First-principles data

| Crystal | Symmetry | System | observed | Functional | Theoretical band gap [eV] |
|---|---|---|---|---|---|
| orthorhombic copper indium diselenide | Pmn2_1 | (010) biaxial strain, ε = +2% | CuInSe2 (phase not stated): band gap = 1.03 eV (single crystal, band-to-band emission peak, p-type, photoluminescence) | HSE06 | 0.00 |
| ZrTiN2Br2 | Pmm2 | on the lattice of ZrTiN2Cl2 | - | LDA | 0.88 |
| orthorhombic Pb2STe | Pmm2 | (100) biaxial strain, ε = -3% | - | PBEsol | 0.15 |
| GeSi3O8 | C2/m | +0.75% biaxial strain in the (010) plane | - | HSE06 | 5.49 |
| wurtzite beryllium oxide | P6_3mc | +1% (0001) biaxial strain, out-of-plane dimension fixed | unstrained BeO (P63mc): band gap = 10.6 eV | HSE06@PBE | 9.25 |
| cubic AlIn3P4 | P-43m | - | AlIn3P4 (alloy, P63mc): band gap = 2.05 eV (nanostructure, 300 K, cathodoluminescence) | PBE0@PBE | 2.54 |
| orthorhombic NiMgF4 | Cmmm | - | - | PBE | 1.54 |
| LaSc2RuO6 | R3 | +4.5% shear strain between [0001] and [1-100] | - | r2SCAN | 0.52 |
| h-boron nitride | - | (0001) biaxial strain, ε = -0.5% | unstrained BN (hexagonal layered, P63/mmc): band gap = 6.08 eV (two-photon excitation spectroscopy) | LDA (VWN) | 3.40 |
| cubic Li4Ag3KS4 | P-43m | - | - | PBE | 1.00 |
| β-quartz germanium dioxide | - | - | GeO2 (rutile, P42/mnm): band gap = 4.6 eV | TPSS | 3.30 |
| Ca3PSb | Pmm2 | -0.75% biaxial strain in the (010) plane | - | PBEsol | 0.20 |
| Ge2PBr | - | sheet, +2.4% uniaxial strain along a shortest lattice vector | - | PBE | 0.92 |
| TaWSi4 | C2/m | -1.2% biaxial strain in the (010) plane | - | PBE | 0.00 |
| HfZr2TiO8 | P2/m | +2% biaxial strain in the (001) plane, other dimensions held | - | PBE0 | 4.54 |
| trigonal Sn2S3Se | P3m1 | - | - | HSE06@PBE | 1.26 |
| tetragonal VTeF2 | P4/mmm | keeping the TaTeF2 lattice | - | PBEsol | 0.00 |
| Zr2CSe | P63/mmc | on the lattice of Zr2CS | unstrained Zr2CSe (211 MAX phase, hexagonal, P63/mmc): band gap = 0 eV (metallic, no gap) | PBEsol | 0.00 |
| W3MoS8 | Pmm2 | - | Mo0.25W0.75S2 (alloy, P63/mmc): optical gap = 1.9 eV (1 layer, reflectance contrast at room temperature) | GW (G0W0 from PBE) | 1.25 |
| cubic SnPb3O | Pm-3m | - | - | LAK | 0.00 |
| monoclinic Mn3Cd2O8 | C2/m | (010) biaxial strain, ε = -1.5% | - | LDA | 0.34 |
| monoclinic AlInO3 | Cm | - | - | HSE06@PBE | 3.64 |
| CdI2-type hafnium disulfide | - | - | band gap = 2.02 eV (300 K, transmittance and thermoreflectance) | HSE06 | 1.61 |
| HfTiMo2C4 | C2/m | -1% uniaxial strain along [010] | - | vdW-DF2 | 0.00 |